PBEsol run on Al2 Ba1 O6 Zr1 (R32, rhombohedral) (remark: without LO-TO splitting) finished: highest zone-center phonon = 750 cm⁻¹
PBE run on Mg3 O5 Zn2 (R-3m, rhombohedral) (remark: without LO-TO splitting) finished: highest zone-center phonon = 627 cm⁻¹
PBE run on WC-type niobium(III) nitride (P-6m2, hexagonal), at 10 GPa (remark: without LO-TO splitting) finished: highest zone-center phonon = 557 cm⁻¹
PBEsol run on calcium lanthanum sulphide (I-42d, tetragonal), -1% equibiaxial strain in (001) (remark: without LO-TO splitting) finished: highest zone-center phonon = 293 cm⁻¹
PBE+D3(BJ) run on InGaAlAs3 (P3m1) (remark: without LO-TO splitting) finished: highest zone-center phonon = 366 cm⁻¹
PBEsol run on wurtzite cadmium monosulfide (P63mc, hexagonal), +1.2% equibiaxial strain in (0001) (remark: without LO-TO splitting) finished: highest zone-center phonon = 291 cm⁻¹; vs expt.: CdS (F-43m): highest zone-centre phonon = 246 cm⁻¹ (film, 4.1 nm, 100 K, in situ resonant Raman)
rigid-ion Morse (force field) run on Ge1 O4 Sn1 (Cmmm, orthorhombic), +0.75% [100]/[001] shear strain (remark: without LO-TO splitting) finished: highest zone-center phonon = 918 cm⁻¹
PBE run on Hf3 O8 Zr1 (P-43m, cubic) (remark: without LO-TO splitting) finished: highest zone-center phonon = 710 cm⁻¹
PBEsol run on ScTaO4 (P-4m2) (remark: without LO-TO splitting) finished: highest zone-center phonon = 678 cm⁻¹
GFN1-xTB (tight binding) run on fluorite-type nickel disilicide (remark: without LO-TO splitting) finished: highest zone-center phonon = 188 cm⁻¹
PET-OMat-S (machine-learned potential) run on Co2 Ni1 Ru1 Si8 (R3m, rhombohedral) (remark: without LO-TO splitting) finished: highest zone-center phonon = 364 cm⁻¹
PBE run on Cd1 Hg1 Se2 (P3m1, trigonal), +1.5% uniaxial deformation along [1-100] (remark: without LO-TO splitting) finished: highest zone-center phonon = 168 cm⁻¹
PET-MAD-S 1.6+D3(BJ) (machine-learned potential) run on Ba1 Cl2 F2 Hg1 (R-3m, rhombohedral) (remark: without LO-TO splitting) finished: highest zone-center phonon = 335 cm⁻¹
EAM (force field) run on FePdNi2 (Pmm2) (remark: without LO-TO splitting) finished: highest zone-center phonon = 277 cm⁻¹
MACE-MPA-0 (machine-learned potential) run on Al2 B3 Ga1 P6 (P3m1, trigonal) (remark: without LO-TO splitting) finished: highest zone-center phonon = 560 cm⁻¹
PBE run on TiRuIrAl (P4mm), -1.5% uniaxial strain along [001] (remark: without LO-TO splitting) finished: highest zone-center phonon = 415 cm⁻¹